Calculated properties

[DFT-r2SCAN] CoWF6 (cobalt tungsten fluoride) in R-3: lowest optical phonon frequency at Γ (imaginary shown as negative) = -181.1 cm-1
[DFT-PBEsol] In4AsBi3 in R3m: lowest optical phonon frequency at Γ (imaginary shown as negative) = 20.15 cm-1
[MACE-MPA-0 (machine-learned potential)] SnSi7C2Ge6 in Imm2: lowest optical phonon frequency at Γ (imaginary shown as negative) = 43.34 cm-1
[DFT-PBEsol] TiNiSi2 (titanium nickel silicide) in P4/nmm: lowest optical phonon frequency at Γ (imaginary shown as negative) = 155.3 cm-1, ρab (phonon-limited, 300 K) = 20.93 μΩ cm, c-axis ρe-ph at 300 K = 37.75 μΩ cm, λ = 0.259, electron mean free path (EMFP) at 300 K = 6.045 nm
[MACE-MPA-0 (machine-learned potential)] KGaSnS4 in I-4: lowest optical phonon frequency at Γ (imaginary shown as negative) = 67.61 cm-1
[Stillinger-Weber (force field)] CdZn4S2Te3 in R3m: lowest optical phonon frequency at Γ (imaginary shown as negative) = 39.12 cm-1
[DFT-HSE06] LaFe2C2 (lanthanum iron carbide) in I4/mmm, +4.5% isotropic strain within the (001) plane: lowest optical phonon frequency at Γ (imaginary shown as negative) = 106.5 cm-1
[DFT-PBEsol] Nb3MoRu2 intermetallic in Cmmm, under biaxial strain of +1.5% in the (001) plane, other dimensions fixed: lowest optical phonon frequency at Γ (imaginary shown as negative) = 111.6 cm-1
[DFT-r2SCAN] BaLiSn intermetallic in P6_3/mmc (remark: doubtful: it relaxed to a cell whose proportions differ from the given one's by over 8%): lowest optical phonon frequency at Γ (imaginary shown as negative) = 36.30 cm-1
[MACE-MPA-0 (machine-learned potential)] hexagonal Mn3Sn in P6_3/mmc: lowest optical phonon frequency at Γ (imaginary shown as negative) = 73.99 cm-1
[DFT-PBEsol] TiCoPtGa intermetallic in I-4m2, at 4 GPa: lowest optical phonon frequency at Γ (imaginary shown as negative) = 136.7 cm-1
[optPBE-vdW] LuH2Cl in R-3m: lowest optical phonon frequency at Γ (imaginary shown as negative) = 51.59 cm-1
[DFT-r2SCAN] MgCdGe2As4 in I-4, at 3 GPa: lowest optical phonon frequency at Γ (imaginary shown as negative) = 53.19 cm-1
[DFT-r2SCAN] B27 iron monoboride: lowest optical phonon frequency at Γ (imaginary shown as negative) = 204.5 cm-1
[DFT-PBEsol] AgCd2AlS4 in I-42m: lowest optical phonon frequency at Γ (imaginary shown as negative) = 42.55 cm-1
[MACE-MPA-0 (machine-learned potential)] NiAlGe (nickel aluminum germanide) in P4/nmm: lowest optical phonon frequency at Γ (imaginary shown as negative) = 114.4 cm-1
[PET-OMat-S (machine-learned potential)] Sc2ZrZn intermetallic in P4/mmm: lowest optical phonon frequency at Γ (imaginary shown as negative) = 118.3 cm-1
[DFT-HSE06] C40 chromium disilicide, +3% [11-20] uniaxial strain: lowest optical phonon frequency at Γ (imaginary shown as negative) = 214.0 cm-1
[DFT (LDA)] Sn2SiSe6 in R-3: lowest optical phonon frequency at Γ (imaginary shown as negative) = 59.21 cm-1
[DFT-PBEsol] LiTaIrIn intermetallic in F-43m: lowest optical phonon frequency at Γ (imaginary shown as negative) = 148.4 cm-1, average high-frequency dielectric constant = 20.76, κl,avg (300 K) = 13.95 W/(m·K), isotropic average of the lattice thermal conductivity tensor at 300 K in the absence of isotopic disorder = 14.01 W/(m·K), directionally averaged long-wavelength refractive index = 4.556, birefringence (ne − no) = 0.000
[MACE-MPA-0 (machine-learned potential)] CaLaAuIn in F-43m: lowest optical phonon frequency at Γ (imaginary shown as negative) = 30.78 cm-1
[r²SCAN+rVV10] h-boron nitride in P6_3/mmc: lowest optical phonon frequency at Γ (imaginary shown as negative) = 53.65 cm-1, c-axis lattice thermal conductivity at 300 K = 7.341 W/(m·K) [observed: thermal conductivity = 3.3 W/(m K) (along c, 295 K, thermoreflectance)]
[PET-MAD-S 1.6 (machine-learned potential)] Pd2InF8 in C2/m, +1% uniaxial strain along [010], other dimensions held: lowest optical phonon frequency at Γ (imaginary shown as negative) = 70.03 cm-1
[DFT-r2SCAN] Cs2KAuF6 (cesium potassium gold fluoride) in Fm-3m, using the Cs2KCuF6 cell parameters (remark: doubtful: a missing or small moment may come from starting with too little spin, or none): lowest optical phonon frequency at Γ (imaginary shown as negative) = -234.1 cm-1
[DFT-HSE06] YGaAl2N4 (yttrium gallium aluminum nitride) in Pmm2, +1.2% [010] uniaxial strain: lowest optical phonon frequency at Γ (imaginary shown as negative) = 134.3 cm-1
[DFT-PBEsol] HfRuAl2 intermetallic in F-43m: lowest optical phonon frequency at Γ (imaginary shown as negative) = 151.3 cm-1
[SevenNet-l3i5 (machine-learned potential)] Y6N3S2O in C2/m, using the Sc6N3S2O cell parameters: lowest optical phonon frequency at Γ (imaginary shown as negative) = 155.1 cm-1
[DFT-PBEsol] Ti5MoCo4 intermetallic in P4/mmm: lowest optical phonon frequency at Γ (imaginary shown as negative) = 60.01 cm-1
[MACE-MPA-0 (machine-learned potential)] PbMgSnTe3 in Imm2: lowest optical phonon frequency at Γ (imaginary shown as negative) = -44.47 cm-1
[DFT-HSE06] Ni2In3 intermetallic in P-3m1, +1.6% [11-20] uniaxial strain: lowest optical phonon frequency at Γ (imaginary shown as negative) = 108.1 cm-1
[DFT-HSE06] Pb3CdSSe3 in Cm: lowest optical phonon frequency at Γ (imaginary shown as negative) = 36.49 cm-1
[r²SCAN+D3(BJ)] LiGaSSe in R3m: lowest optical phonon frequency at Γ (imaginary shown as negative) = -163.5 cm-1